Calculated properties

crystal  symmetry  system  functional  bulk elastic modulus [GPa]  expt.
Ge1 S2 Se2 Si1  No. 1  P1 chemical order, 58% hetero-pairs  PET-OMAD-S (machine-learned potential)  21  -
γ-Si3N4  No. 227  -  GFN1-xTB (tight binding)  245  bulk modulus 290 GPa (cubic spinel (gamma), powder)
LiIrIn2  Fm-3m  -  DFT (PBEsol)  120  -
ordered Ga0.75In0.25Sb  No. 156  -  PET-MAD-S 1.6 (machine-learned potential)  46  -
C1 Nb1 Si1 Zr1  No. 160  -  SevenNet-l3i5 (machine-learned potential)  169  -
NaBiO3  C2/m  -  SevenNet-0 (machine-learned potential)  52  -
Ni5 Pt1  No. 12  -  MACE-MPA-0 (machine-learned potential)  218  -
Al2 In1 N4 Sc1  No. 10  -  PET-MAD-S 1.6 (machine-learned potential)  227  -
Co1 Mn1 Ru1 Si1  No. 216  -  MACE-MPA-0 (machine-learned potential)  211  -
tetragonal TlSe  I4/mcm  -  PET-OMat-S (machine-learned potential)  20  bulk modulus 26.8 GPa (TlSe type (TlSe I), polycrystal, 298 K, high-pressure X-ray diffraction)
rock-salt ZrC  Fm-3m  -  DFT (PBE)  224  bulk modulus 223.1 GPa (rock salt, single crystal, from stiffness constants)
L12 ScAl3  -  -  SevenNet-l3i5 (machine-learned potential)  84  bulk modulus 91.5 GPa (L12 ordered cubic, 298 K)
Ca1 Mg4 O5  No. 71  -  DFT-LDA  160  -
NaLiTa2O6  Fm-3m  at 2.5 GPa  DFT (PBEsol)  220  -
Ag1 Au1 Li2 Zn2  No. 187  -  SevenNet-l3i5 (machine-learned potential)  65  -
Ag1 Au1 Zn2  No. 225  -  DFT (PBE)  107  -
Ga4TeSeS2  P3m1  -  PET-OMAD-S+D3(BJ) (machine-learned potential)  36  -
C2 Ge3 Si4 Sn1  No. 8  -  GFN1-xTB (tight binding)  107  -
cubic ZrN  -  -  DFT (PBE)  250  bulk modulus 248 GPa
HfPtGe  F-43m  on the lattice of TiPtGe  PET-OMat-S+D3(BJ) (machine-learned potential)  237  -
zincblende SnC  No. 216  -  PET-OMAD-S (machine-learned potential)  128  -
Al1 C3 Si1 Ta5  No. 160  -  SevenNet-l3i5 (machine-learned potential)  197  -
Al1 As6 Ga7 Sb2  No. 146  -  GFN1-xTB (tight binding)  56  -
Co3 Fe4 Pd1  No. 229  -  EAM (force field)  185  -
LuPdZnAl  F-43m  -  DFT (PBE)  100  -
rocksalt VN  -  -  DFT (PBEsol)  348  VN (Fm-3m): bulk modulus 267.7 GPa (film, from elastic constants measured by line-focus acoustic microscopy)
ordered Nb0.5Ta0.5C  No. 123  -  MACE-MPA-0 (machine-learned potential)  362  -
TiMo  Pm-3m  -  EAM (force field)  178  -
Cr3 O6 Ti1  No. 146  -  PET-OMat-S (machine-learned potential)  166  -
B3 Ta4  No. 160  -  PET-OMAD-S (machine-learned potential)  220  -
Cd1 Hg1 S4 Zn2  No. 1  P1 chemical order, 58% hetero-pairs  PET-OMat-S (machine-learned potential)  59  -
ReSTe  P63mc  -  PBE+D3(BJ)  58  -